formula; space group; system; functional; remark; computed minimum vertical band gap [eV]; experiment
cubic AlGa3P4; P-43m; biaxially strained by +3% in the (001) plane; PBE+D3(BJ); -; 1.325; -
rhombohedral KHV2O6; R3; -; B3LYP; -; 3.959; -
monoclinic InGa3Al2N6; Cm; biaxially strained by +3% in the (010) plane; PBE+D3(BJ); -; 1.283; -
monoclinic zirconium titanate; P2_1/m; -; GGA-PBE; doubtful: the cell's symmetry or starting geometry may have kept it from a lower structure; 3.311; ZrTiO4 (alloy, Pbcn): band gap = 3.65 eV (diffuse reflectance at room temperature)
hexagonal Sc2BiAlO6; P-6m2; -; LDA; -; 1.917; -
trigonal GaScO3; P3m1; -; HSE; -; 3.323; -
hexagonal CsRbMg2Cl6; P-6m2; biaxially strained by -1% in the (0001) plane; r²SCAN; -; 5.833; -
tetragonal barium aluminum tantalate; P4/mmm; biaxially strained by +2% in the (100) plane; vdW-DF-C09; -; 1.322; -
rhombohedral Sb3AsSe3; R3m; -; B3PW91; -; 2.352; -
MoW3S2Se6; -; sheet, -1.5% biaxial strain in its plane; HSE06@PBE; -; 2.076; -
cubic SbRb3; -; -; HSE06@PBE; -; 1.226; band gap = 1.0 eV (β)
K2SnCl6; Fm-3m; -1.2% uniaxial strain along [110]; r²SCAN; -; 2.760; -
rutile titanium dioxide; -; shear strain of +3% between the [100] and [001] directions; GW (G0W0@PBE); -; 3.117; unstrained TiO2 (rutile, P42/mnm): smallest direct gap = 3.2 eV
rhombohedral cesium hexafluorobismuthate; R-3; +1% (0001) biaxial strain, out-of-plane dimension fixed; GGA-PBE; -; 2.909; -
MgZn3O4; P3m1; -1% biaxial strain in the (0001) plane; PW91; -; 1.247; MgZn3O4 (alloy, P63mc): band gap = 3.83 eV (film, optical absorption)
orthorhombic Pb4SSe3; Imma; -; GGA-PBEsol; doubtful: the gap is so narrow that the bands may be crossed or inverted; 0.075; -
wurtzite magnesium telluride; P6_3mc; biaxially strained by +3% in the (10-10) plane; GW (G0W0@PBEsol); -; 3.158; unstrained MgTe (β, wurtzite, P63mc): band gap = 3.49 eV (direct)
monoclinic tin tetrachloride; P2/c; -; PBE+D3(BJ); -; 2.265; -
orthorhombic Pb3ZrSn2O9; Pmm2; biaxially strained by -0.5% in the (001) plane; HSE06@PBE; -; 3.380; -
monoclinic TaNb2PO10; Pm; fixed TaNb2VO10 cell; r²SCAN; -; 1.602; -
In3SbTe6; -; sheet, on the lattice of Bi3SbTe6; HSE; -; 1.224; -
monoclinic LaYSc2O6; Pm; under an applied pressure of 1.5 GPa; WC; -; 3.407; -
trigonal Zn2SeTe; P3m1; -; GGA-PBE; -; 0.433; ZnSe0.5Te0.5 (alloy, F-43m): band gap = 2.3 eV
rhombohedral NaLiClBr; R3m; ε = -2.25% along [0001], all other strain components zero; GW (G0W0@PBE); -; 7.142; -